Within derived from HSE06, and from the study of doping limits (r2SCAN+rVV10, against HSE06's band edges), monoclinic Al3InMg2Se4Te4 (#3) is found to have an energy difference between the n-type and p-type doping limits of 0.83 eV.
Within r2SCAN+rVV10, CsHf2PTe2 (P-3m1) (remark: with spin-orbit coupling) is found to have a formation energy with respect to competing phases of 43 meV per atom.
the hexagonal Lu2ReRu3(11-22) surface (#194) was studied in r²SCAN, where its electron work function equals 3.9 eV.
Within r²SCAN, stannite Ag2CdGeSe4 is found to have a formation enthalpy of -0.4 eV per atom.
Within r²SCAN, ZrGaGe2 (Cmcm) is found to have a B0 of 106 GPa.
Within r²SCAN, orthorhombic GaN3Zr3 (#57) is found to have a net spin moment of 0.0 Bohr magnetons per atom.
Within r²SCAN, the cubic F6GaNaRbTl(111) surface (#216) is found to have a surface energy of 0.5 J/m2.
Within r²SCAN, rhombohedral Ge3O6Ti (#146) is found to have a volume per atom of 14 Å³/atom.
trigonal Cd2Se2TeZn (#156) was studied in HSE06, where its calculated smallest direct band-gap energy Eg,dir equals 0.81 eV and its calculated SOC-corrected band gap equals 0.51 eV.
hexagonal K3PoSc3Se5 (#189) was studied in r²SCAN, where its net spin moment equals 0.0 Bohr magnetons per atom.
ZnBeO2 (Pna21) was studied in G0W0@r2SCAN (with r2SCAN's spin-orbit coupling added), where its calculated G0W0+SOC direct band gap equals 5.67 eV and its calculated direct QP gap minus fundamental QP gap (G_0W_0, SOC included) equals 0.00 eV.
Within r²SCAN, monoclinic BYF (#12) is found to have a calculated band-gap energy of 8.0 eV.
Within HSE06, hexagonal zirconium digermanide (#180) is found to have a volume per atom of 18 Å³/atom. When ZrGe2 (Cmcm) is measured, the volume is 17.78 Å³/atom (diffraction).
hexagonal NaNbTe2 (#194) was studied in r²SCAN, where its net spin moment equals 0.0 Bohr magnetons per atom.
Within LDA, cubic GaNi4Si7 (#215) is found to have a volume per atom of 13 Å³/atom.
orthorhombic B3Br3N3Sb (#31) (start: r²SCAN) was studied in G0W0@r2SCAN, where its lowest direct QP gap from one-shot GW starting from r2SCAN equals 4.20 eV and its offset of the smallest direct gap above the band gap in G0W0 starting from r2SCAN equals 0.00 eV.
Within GW (G0W0@r2SCAN), rhombohedral Mg23Mo8O48Ru (#146) (start: r²SCAN) is found to have a calculated band-gap energy of 1.9 eV.
Within r2SCAN+rVV10, orthorhombic AsGaSi (#36) is found to have a net spin moment of 0.0 Bohr magnetons per atom.
tetragonal MnN4U2 (#139) was studied in HSE06, where its calculated band-gap energy equals 0.0 eV.
Within r2SCAN+rVV10, the hexagonal N6Pb2Sc7(0001) surface (#194) is found to have an electron work function of 4.8 eV.
Within PBEsol, lanthanum hafnate pyrochlore is found to have a net spin moment of 0.0 Bohr magnetons per atom.
Within r²SCAN, a neutral yttrium-site vacancy (V(Y)) in orthorhombic CoOs3Si4Y2 (#21) (yttrium chemical potential at its upper limit) is found to have a defect formation energy of 5.1 eV.
Within r²SCAN, tetragonal Fe6SiSn (#123) is found to have a net spin moment of 1.9 Bohr magnetons per atom.
orthorhombic CoScSi (#62) was studied in r²SCAN, where its transport spin polarisation Pt (negative for minority spin) equals 0.00 %, its lowest intraband plasma frequency over all polarization directions equals 1.14 eV, its largest principal plasma frequency equals 1.52 eV, its ρλ figure of merit equals 53.4 10⁻¹⁶ Ω m², its ρ0λ along the optimal transport axis equals 41.6 10⁻¹⁶ Ω m² and its ρλ figure of merit along the least favorable axis equals 71.6 10⁻¹⁶ Ω m².
Within r²SCAN, AlCZr2 MAX phase (#194) is found to have a volume per atom of 17 Å³/atom.
Heusler Pd2MnGe (Fm-3m) was studied in r²SCAN, where its formation enthalpy equals -0.4 eV per atom.
Within r2SCAN+rVV10, cubic GeIn4Te4 (#205) is found to have a ρ of 5.94 g cm⁻³, a formation energy with respect to competing phases of 50 meV per atom and a cohesive energy of the solid of 3.08 eV per atom.
Within r2SCAN+U, triclinic BCa6H3Mn8Na2O45Si15 (#1) is found to have a ρ of 3.41 g cm⁻³ and a formation energy with respect to competing phases of 18 meV per atom.
CsGeOF (Pna21) was studied in HSEsol, where its formation enthalpy equals -2.0 eV per atom.
Within r²SCAN, orthorhombic Be3MgS6Zn2 (#33) is found to have a m*_DOS,e of 2.04 m_0, a hole density-of-states effective mass of 1.47 m_0, a minimum CB to CB+1 separation ΔE_min around the CBM of 0.00 eV, a smallest principal value of the conduction-band effective mass tensor of 0.47 m_0, an effective electron mass mn* in the direction of largest mass of 2.96 m_0 and an energy separation between the CBM and the opposite-spin conduction band edge of 0.00 eV.
V6Rh28Cd7Zn18Si (Cm) was studied in r²SCAN, where its formation enthalpy equals -0.5 eV per atom.
triclinic Al7Er8MnO24 (#2) was studied in r2SCAN0, where its ρ equals 8.19 g cm⁻³ and its formation energy with respect to competing phases equals 14 meV per atom.